First-principles data

Within r²SCAN, Mg2Si (Fm-3m) (-2.25% uniaxial strain along [110]) is found to have an energy difference ΔE with respect to the unstrained lattice of 4.145 meV atom⁻¹ and an axial stress under uniaxial loading (tensile positive) of -2.818 GPa.
Within GGA-PBEsol, chalcopyrite-type ZnGeP2 is found to have a bulk modulus B of 83 GPa. Experiment gives it a bulk modulus of 79 GPa (energy-dispersive x-ray diffraction in a diamond anvil cell).
Within GGA-PBEsol, NbMo2Al (P4/mmm, #123) is found to have a DOS near EF (about ±0.2 eV) of 0.849 states/eV per atom, a ⟨vF⟩ of 3.614 10⁵ m/s, a GH of 78.29 GPa, a VRH Young's modulus of 208.2 GPa, an elastic stiffness constant C11 of 278.8 GPa and an elastic stiffness constant C12 of 158.4 GPa.
Within PW91, NaInSe2 (R-3m, #166) is found to have a hole eff. mass (directional harmonic avg.) of 0.597 mₑ.
Within GGA-PBEsol, InAuPdCu (P3m1, #156) is found to have a mean atomic volume of 18.5 Å³ per atom.
delafossite YCuO2 (R-3m) was studied in GGA-PBEsol, where its mean atomic volume equals 15.1 Å³ per atom.
Within GLLB-SC, NaNCO (R3m, #160) (biaxially strained by -1% in the (0001) plane) is found to have a me* of 0.67 mₑ.
Within GGA-PBEsol, Mo2RhPt (P4mm, #99) (using the Ru2RhPt cell parameters) is found to have a mean nearest-neighbour distance of 2.624 Å and a Mo-site bond length averaged over the 12 nearest neighbours of 2.705 Å.
gray tin (Sn) was studied in GGA-PBEsol (remark: doubtful), where its DOS near EF (about ±0.2 eV) equals 0.068 states/eV per atom.
fcc Ag was studied in GGA-PBE, where its DOS near EF (about ±0.2 eV) equals 0.268 states/eV per atom, its ⟨vF⟩ equals 14.25 10⁵ m/s, its free-carrier plasma energy averaged over all directions equals 9.105 eV and its ρ × λ (directional average) equals 8.653 10⁻¹⁶ Ω m². When Ag (Fm-3m) is measured, the plasma energy is 9.17 eV (Drude fit to measured dielectric function).
zinc blende BeSe (F-43m, #216) was studied in AM05, where its me* equals 0.34 mₑ.
TlBiS2 (R-3m, #166) was studied in revPBE, where its hole eff. mass (directional harmonic avg.) equals 0.155 mₑ.